| formula | symmetry | system | method | atomic volume [A^3/atom] | experiment |
|---|---|---|---|---|---|
| Nb$_{2}$O$_{5}$ | No. 65 | -1% uniaxial strain parallel to [001] | PET-OMAD-S (machine-learned potential) | 13.6 | unstrained Nb2O5 (C2/c): volume = 11.91 Å³/atom (diffraction) |